RaSnF6 in R-3 | vdW-DF-cx | cell volume per atom: 15 Å³ per atom
rhombohedral Al₅N₂P₂As in #160 | GGA-PBEsol | incompressibility: 100 GPa
Al2InSe2S2 in Cm | PET-OMat-S (machine-learned potential) | Debye characteristic temperature from elastic data: 309.3 K
PbAs2S4 in R-3m | rVV10 | elastic modulus C13: 25.86 GPa | elastic modulus C33: 53.01 GPa | elastic modulus C44: 24.90 GPa | Poisson's ratio (Hill): 0.298
rhombohedral MgCdZn₃S₅ in #160 | GGA-PBEsol | Debye characteristic temperature from elastic data: 305.4 K
monoclinic LiSn₂I₅ in #5, uniaxially strained by -1% along [100] | r²SCAN | unit cell dimension a: 14.01 Å | b: 6.351 Å | c-axis lattice parameter: 9.951 Å | density: 4.566 g/cc | mean distance to the closest neighbouring atom: 2.995 Å | shortest bond length from I to its first coordination sphere: 2.892 Å
hexagonal MgNiP in #187 | LDA | cell volume per atom: 14 Å³ per atom
Ba4Y3LuO10 in Cm, -3% biaxial strain in the (010) plane, other dimensions held | GGA-PBEsol | E_strained − E_unstrained: 23.82 meV atom⁻¹ | average of the two in-plane principal stresses (tension taken as positive): -7.611 GPa
Ca2Pd2Si in Immm | SG4 (remark: doubtful) | electronic density of states near the Fermi level (within about 0.2 eV): 0.494 states/eV per atom
tetragonal Ag₂HgGeTe₄ in #121, under biaxial strain of +1.5% in the (100) plane | LAK | computed Eg: 0.0 eV
tetragonal LiO₄Cl in #121 | LDA | elastic modulus C33: 33.50 GPa | elastic modulus C44: 25.07 GPa | Poisson's ratio (Hill): 0.267 | isotropic aggregate VP: 4.810 km/s | polycrystalline shear wave velocity: 2.711 km/s | Debye characteristic temperature from elastic data: 408.3 K
hexagonal AuCoTe₂ in #194 | HSE | cell volume per atom: 25 Å³ per atom
monoclinic In₄I₂BrCl in #8 | GGA-PBEsol | density: 4.573 g/cc | mean distance to the closest neighbouring atom: 2.773 Å | unit cell dimension a: 10.46 Å | b: 5.394 Å | c-axis lattice parameter: 11.48 Å | cell angle beta (conventional cell): 111.7 °
orthorhombic W₂CuAl in #47 | GGA-PBEsol (remark: without LO-TO splitting) | highest optical phonon frequency at Γ: 355 cm⁻¹
trigonal Zr₃Nb₂TiN₆ in #156 | GGA-PBEsol (remark: doubtful) | 300 K lattice-scattering resistivity in the basal plane: 80.81 μΩ cm | c-axis ρe-ph at 300 K: 49.97 μΩ cm | dimensionless electron–phonon coupling λel-ph: 0.335 | electronic MFP λe (T = 300 K): 5.766 nm
cubic BeO₂ in #205 | r²SCAN (remark: doubtful) | directionally averaged hole effective mass (harmonic mean): 1.089 mₑ
tetragonal AuLi₄ in #139, cell parameters taken from AuMg₄ | r²SCAN | electronic density of states near the Fermi level (within about 0.2 eV): 0.351 states/eV per atom
La2Ir2Cu in Immm | PET-OMat-S (machine-learned potential) | VRH shear modulus G: 25.09 GPa | Young's modulus (Voigt–Reuss–Hill average): 69.87 GPa | Poisson's ratio (Hill): 0.392 | isotropic aggregate VP: 3.566 km/s | polycrystalline shear wave velocity: 1.502 km/s | Debye characteristic temperature from elastic data: 181.4 K
rhombohedral HfSi₅C₆ in #146, under biaxial strain of +1.5% in the (0001) plane | GGA-PBEsol | static relative permittivity: 15
orthorhombic Al₂B₄N₃P₃ in #21, +3% [100] uniaxial strain, lateral dimensions fixed | r²SCAN | mean distance to the closest neighbouring atom: 1.784 Å | shortest bond length from P to its first coordination sphere: 2.043 Å | longest P–neighbour distance in the first coordination sphere: 2.280 Å
cubic Li₂CdSn in #216 | GGA-PBEsol | lowest zone-centre optic mode frequency (negative when imaginary): 126.9 cm⁻¹
tetragonal Tl₂CdZnF₆ in #123, pressurized to 2 GPa | r²SCAN | computed Eg: 4.2 eV
rock salt MgTe, under biaxial strain of +4.5% in the (111) plane | LAK | cell volume per atom: 29 Å³ per atom; vs observed: unstrained MgTe (P63mc): volume = 32.42 Å³/atom (diffraction)
Ca2Al3GaTe8 in Pm | DD-r²SCANH | computed Eg: 2.0 eV
orthorhombic CrFePd₈Au₂ in #69 | HSE (remark: not the ground state) | cell volume per atom: 15 Å³ per atom
orthorhombic NiRh₂ in #71 | PBEsol+DMFT | largest local d moment surviving at long times in the paramagnet: 0.212 μB | max. d-shell μ_inst: 1.301 μB | effective mass enhancement: 1.453
cubic LiMgZrAu in #216 | SCAN+rVV10 | formation energy per atom: -0.6 eV atom⁻¹
tetragonal Cs₂GeF₂Cl₄ in #139, pressurized to 1 GPa | r²SCAN | unit cell dimension a: 6.842 Å | c-axis lattice parameter: 10.19 Å | density: 3.608 g/cc | mean distance to the closest neighbouring atom: 2.403 Å | shortest bond length from F to its first coordination sphere: 1.807 Å | longest F–neighbour distance in the first coordination sphere: 1.807 Å
LaAg4In in F-43m | r²SCAN | lowest zone-centre optic mode frequency (negative when imaginary): 49.19 cm⁻¹
hexagonal AuGa in #194, cell parameters taken from AuSn | MACE-MPA-0 (machine-learned potential) | lowest zone-centre optic mode frequency (negative when imaginary): -27.92 cm⁻¹
tetragonal SrAg₂P₂ in #139 | SevenNet-0 (machine-learned potential) (remark: without LO-TO splitting) | highest optical phonon frequency at Γ: 385 cm⁻¹
monoclinic Sn₂Te₃ in #12 | LDA | electronic density of states near the Fermi level (within about 0.4 eV): 0.428 states/eV per atom